At the r2SCAN level, HfNiGa (P63/mmc) (no spin) shows a bulk modulus of 155 GPa.
At the PBE level, Fe2MnOsPt2 (No. 123) shows a density of 14.99 g/cm³, an energy above competing phases of 61 meV/atom, a cohesive energy of 5.71 eV/atom and a states at Fermi level of 0.68 per eV per atom.
At the r2SCANh level, BeGe2N4Zn (No. 115) shows an energy of formation of -0.53 eV per atom.
According to r2SCAN, BaCuSe2 (No. 64) has a volume of 24.6 Å³ per atom.
At the r2SCAN level, RbGd2Cl7 (Cmmm) shows a largest atomic moment of 6.95 μB, a magnetisation of 0.00 T and a lead of parallel spins over the best other order of -1 meV per magnetic atom.
According to r2SCAN, NaNbO2 (P63/mmc) has a volume of 10.9 Å³ per atom. In the lab, NaNbO2 (P63/mmc) shows a volume of 11.01 Å³/atom (diffraction).
According to r2SCAN, Cs4SeS3 (Pmm2) has a volume of 44.5 Å³ per atom.
At the r2SCAN level, coesite (O2Si) shows a net moment of 0.00 μB per atom.
At the r2SCAN+rVV10 level, LiSbSe2 (R-3m) shows a net moment of 0.00 μB per atom.
At the RPBE level, Na2S (No. 189) (compare: structure) shows a volume in RPBE of 22.64 Å³ per atom and a formation energy in RPBE of -0.992 eV per atom. As measured, Na2S (Fm-3m) has a volume of 23.39 Å³/atom (diffraction) and a formation enthalpy of -365 kJ/mol, or -1.26 eV/atom (298 K, thermochemical tables).
At the r2SCAN+U level, CrSnO4 (I41md) shows a largest atomic moment of 1.86 μB, a magnetisation of 0.36 T and a lead of parallel spins over the best other order of 23 meV per magnetic atom.
At the r2SCAN+rVV10 level, RbAl3Ge3 (Pm-3n) shows a volume of 25.5 Å³ per atom.
At the r2SCAN level, BaC2N2 (No. 137) shows a volume of 21.6 Å³ per atom.
According to HSE06, Rb2CuP (Cmcm) has a calculated least direct gap of 1.90 eV.
At the r2SCAN+rVV10 level, BeLaRu (No. 129) shows a volume of 18.5 Å³ per atom.
According to r2SCAN, MnNi2 (Pnma) has an energy above competing phases of 56 meV/atom and a states at Fermi level of 0.56 per eV per atom.
According to r2SCAN, Cs2ScInBr6 (Fm-3m) has a density of 3.91 g/cm³, an energy above competing phases of 26 meV/atom and a cohesive energy of 3.37 eV/atom.
According to r2SCAN+U, F6MoTl (No. 71) (remark: the magnetic order is undecided) has a net moment of 0.12 μB per atom.
According to PBE, F4Sn (No. 22) has a volume of 22.9 Å³ per atom. Experiment gives F4Sn (I4/mmm) a volume of 13.01 Å³/atom (diffraction).
According to r2SCAN, Fe6Ge2Sn4Y (No. 191) has a largest atomic moment of 2.72 μB, a magnetisation of 0.00 T, a size of the spin polarisation at Fermi level of 0.0 % and a lead of parallel spins over the best other order of -17 meV per magnetic atom.
According to PBE, BSi2Ti6 (No. 189) has a shear modulus of 103.4 GPa and a Young's modulus of 252 GPa.
According to r2SCAN, CdGeSr (No. 194) has a volume of 27.2 Å³ per atom.
According to PBE, B10Ta2Tb3 (No. 191) (remark: 4f moments left out) has a net moment of 0.00 μB per atom.
According to r2SCAN, AsNaRu (No. 14) has a volume of 18.6 Å³ per atom.
At the r2SCAN+rVV10 level, FeOCl (Pmmn) shows a calculated least direct gap of 1.37 eV.
According to r2SCAN, SrPd5 (P6/mmm) has a net moment of 0.00 μB per atom.
At the PBE level, hexagonal Na3P (No. 194) shows an energy of formation of -0.36 eV per atom. Experiment gives it a formation enthalpy of -32 kcal/mol (Na3As type).
At the HSE06 level, Ba2MoO6Ta (No. 123) shows a calculated least direct gap of 2.29 eV and a density of 7.85 g/cm³.
According to r2SCAN+rVV10, ordered Sn0.2Ge0.8Te (No. 87) has a volume of 27.3 Å³ per atom.
According to r2SCAN, Au5CsP8Si2 (No. 6) has an energy of formation of -0.26 eV per atom.
At the r2SCAN level, Be9O10Sr (No. 143) shows an energy of formation of -2.85 eV per atom.
According to r2SCAN+rVV10, Ge3La5 (No. 12) has a net moment of 0.00 μB per atom.